DFT results

HSE06@PBE run on MgSiAs2 (space group Pna21), on the lattice of MgSiP2 finished: theoretical minimum direct band gap = 2.132 eV; vs experimental value: unstrained MgSiAs2 (I-42d): band gap = 1.83 eV